DFT results

K2CuSb (Cmcm); HSE06; cell volume per atom 33.0 Å^3/atom
Rb2Li4Ac2Bi3Sb (Cm); PBEsol; cell volume per atom 32.2 Å^3/atom
Ba4Rh2AuZn (P-6m2); r2SCAN; cell volume per atom 38.1 Å^3/atom
Cd2HgSSe2 (P3m1); HSE06; cell volume per atom 28.0 Å^3/atom
La2Cu4As2P (C2221); PBEsol; cell volume per atom 18.2 Å^3/atom
ZrNi3Ge2 (P63/mmc); r2SCAN; cell volume per atom 13.8 Å^3/atom
Bi8TeSe3S2 (Pm); GFN1-xTB (tight binding); cell volume per atom 27.2 Å^3/atom
Ta2Mn3Au (P63/mmc); HSEsol; cell volume per atom 13.6 Å^3/atom
HfW2Sn (P21/m); PBEsol; cell volume per atom 18.3 Å^3/atom
SrNiF6 (R-3m); PBEsol+U; cell volume per atom 12.2 Å^3/atom; vs lab value: volume 12.02 Å³/atom (diffraction)
In4S3Se3 (C2); r2SCAN; cell volume per atom 24.1 Å^3/atom
AgPdAuSn4 (P2/m); PBEsol; cell volume per atom 22.5 Å^3/atom
Mn4Ru4Rh4Si3Ge (P-43m); PET-OMat-S (machine-learned potential); cell volume per atom 13.3 Å^3/atom
CsTiTeSe (Cc); SevenNet-0 (machine-learned potential); cell volume per atom 40.3 Å^3/atom
ZrPdNiSn (F-43m); SevenNet-0 (machine-learned potential); cell volume per atom 17.2 Å^3/atom
WAlO4 (C2/m); PET-OMat-S (machine-learned potential) (remark: doubtful); cell volume per atom 10.6 Å^3/atom; vs lab value: volume 9.78 Å³/atom (diffraction)
Pd6CuAl2 (Fmmm); r2SCAN+D3(BJ); cell volume per atom 13.8 Å^3/atom
Hf2Zr2MoWIr2 (P-4m2); HSE06; cell volume per atom 17.6 Å^3/atom
Pd2Co8Ni (C2/m); PET-OMat-S (machine-learned potential); cell volume per atom 11.8 Å^3/atom
Sc2HfIr2 (P-3m1); PET-OMAD-S (machine-learned potential); cell volume per atom 19.3 Å^3/atom
NbVO5 (P21/m); PBEsol; cell volume per atom 13.0 Å^3/atom
Sr2Pd3ZnAl2Ga2 (I212121); PBEsol; cell volume per atom 19.7 Å^3/atom
Sn2GeSi (P21/m); PBEsol; cell volume per atom 27.6 Å^3/atom
TiMoSi4 (C2/m); PET-MAD-S 1.6 (machine-learned potential); cell volume per atom 13.9 Å^3/atom
Bi2SSe2 (Pnma); PET-MAD-S 1.6 (machine-learned potential); cell volume per atom 28.2 Å^3/atom
IrCoAl2 (P4/mmm); r2SCAN (remark: doubtful); cell volume per atom 12.5 Å^3/atom
Mo4CoGaSe5S3 (Cm); r2SCAN; cell volume per atom 19.3 Å^3/atom
TiPt5 (P2/m); PET-OMat-S (machine-learned potential); cell volume per atom 15.4 Å^3/atom
K2LiAlP2 (Ibam); LDA; cell volume per atom 21.5 Å^3/atom
K4Mg4As2BiSb (I4mm); PBEsol; cell volume per atom 29.2 Å^3/atom
Ga2ScAlO6 (R3); HSE06; cell volume per atom 9.9 Å^3/atom
ScNbGe (I4/mmm); r2SCAN; cell volume per atom 18.9 Å^3/atom